DFT results

formula; space group; case; theory; remark; result; experiment
CuSi2P3 (2-1-14) surface; P31, trigonal; -; r2SCAN+rVV10; -; surface energy per unit area 1.10 J m-2; -
Mg23Sb3N3; P4mm, tetragonal; wavelength: 800, thickness: 10; r2SCAN, for the best-conducting or the mean polarisation; above a zero of ε1 at 3.11 eV that is too damped to count; lowest plasmon energy ħω_p (highest-conductivity or averaged polarization) 13.49 eV; -
Mg2Ni4SnSb; P4/mmm, tetragonal; -; r²SCAN; -; "mass per unit volume 7.63 g/cm^3; atomization energy per atom 3.70 eV atom⁻¹; density of states at the Fermi level 0.437 per eV per atom"; -
CuTaMoO6; P21; -; r²SCAN; -; static k value 80.5; -
Ti3SnO8; P-4m2, tetragonal; -; r2SCAN+U; -; computed electronic band gap 2.73 eV; -
ZnSiP2; I-42d; temperature: 300, mass of: Si, mass: 65.4; Boltzmann equation in PET-MAD, on a structure that the potential relaxed and DFT didn't, with Si's mass set to 65.4; -; "average κL at room temperature (MLIP, BTE, one element's mass modified) 35.17 W m-1 K-1; largest principal value of the MLIP-BTE lattice thermal conductivity tensor at room temperature after mass substitution on one element 35.43 W m-1 K-1; smallest principal value of the MLIP-based BTE lattice thermal conductivity tensor at room temperature with the mass of one element artificially altered 34.65 W m-1 K-1; ratio of maximum to minimum directional lattice thermal conductivity at room temperature from the Boltzmann transport equation with a machine learning potential and a modified atomic mass for one element 1.02; average κL at room temperature without isotope scattering (MLIP, BTE, one element's mass altered) 36.73 W m-1 K-1; phonon ⟨Γ/ω⟩ at room temperature (MLIP, BTE, modified mass for one element) 0.80 %"; -
Li3Ti5Co3Ni2Ge5; C2; -; Boltzmann transport at a constant relaxation time (r2SCAN's bands fitted to HSE06's, with spin-orbit coupling); -; "maximum n-type power factor at 600 K (τ = 10 fs) 21.1 μW/(cm K²); (S²σ)_max for electron doping along the highest-PF axis (CRTA, τ = 10 fs, T = 600 K) 38.4 μW/(cm K²); (S²σ)_max for hole doping (CRTA, τ = 10 fs, T = 600 K) 62.7 μW/(cm K²); maximum p-type power factor along the best axis at 600 K (τ = 10 fs) 73.6 μW/(cm K²); m*_cond (n-type, n = 10²¹ cm⁻³, T = 600 K) 2.21 m0; CRTA Seebeck coefficient α at an n-type doping level of 10²¹ cm⁻³ and 600 K -127 uV/K"; -
MgSc2Zr2N5; Immm, orthorhombic; -; r²SCAN; -; "rigidity modulus 169 GPa; Young's modulus E 404 GPa"; -
Sc3ZrN3; I-43m, cubic; -; r²SCAN; -; computed electronic band gap 0.00 eV; -
aluminum fluoride; P6322, hexagonal; -; r²SCAN; -; volume 9.7 Å3/atom; AlF3 (R-3c): volume 10.90 Å³/atom (diffraction)
Tl2BaO4; I4/m, tetragonal; -; r2SCANh; -; computed electronic band gap 1.74 eV; -
BeTa2SiO8 (310) surface; I-4m2, tetragonal; -; r²SCAN; -; surface energy per unit area 1.39 J m-2; -
VO2; Pbcn; double counting: following, bands: r2scan, kelvin: 600, wavelength: 633; r2SCAN+DMFT at 600 K with no U on the anions, paramagnetic, from the conductivity under 0.5 eV; -; effective plasma frequency ωp from the DMFT optical spectral weight below 0.5 eV 2.83 eV; -
LuTiTaO6; P21/c; (113) surface; r²SCAN; -; surface energy per unit area 1.24 J m-2; -
ThHfN2; R-3m; -; GGA-PBEsol; -; volume 13.7 Å3/atom; -
BaZnSi5; Pnma, orthorhombic; -; r²SCAN; -; magnetic moment 0.00 μB per atom; -
Cd5Te4S; R3m; -; perturbation theory (r2SCAN); -; high-frequency dielectric constant ε∞ used in the AMSET calculation 7.3; -
Ca6N2Te3; R-3c, rhombohedral; -; r2SCAN+rVV10; -; computed lowest direct bandgap 2.43 eV; -
Al3Si; Pm-3m, cubic; -; GGA-PBEsol; -; computed electronic band gap 0.00 eV; -
BiZrNbO6; Pna21; -; HSEsol; -; "computed lowest direct bandgap 4.27 eV; computed E_gap with SO coupling 3.99 eV; mass per unit volume 6.98 g/cm^3; decomposition energy ΔEd (compound minus competing phases) 44 meV atom⁻¹"; -
MoZnAl2; I4/mmm, tetragonal; -; r²SCAN; -; "phonon-limited resistivity at room temperature along the most conductive direction (r2SCAN) 13.31 micro-ohm cm; ρ_max/ρ_min over crystal directions in r2SCAN 1.19; electron-phonon resistivity at 77 K in the Ziman approximation 1.34 micro-ohm cm; phonon-limited (1/ρ)(dρ/dT) at room temperature from r2SCAN 0.408 % per K; r2SCAN Drude scattering time τ at room temperature 83.1 fs; intraband plasma energy at the r2SCAN level 2.05 eV"; -
LiSbO2; C2/c, monoclinic; -; HSE06; -; computed electronic band gap 3.82 eV; -
NaLi2Ca3Mg3SbAs2Te3; P31m; -; r²SCAN; -; decomposition energy ΔEd (compound minus competing phases) 60 meV atom⁻¹; -
BaAgCuSiTe4; Cc, monoclinic; -; r²SCAN; -; volume 31.9 Å3/atom; -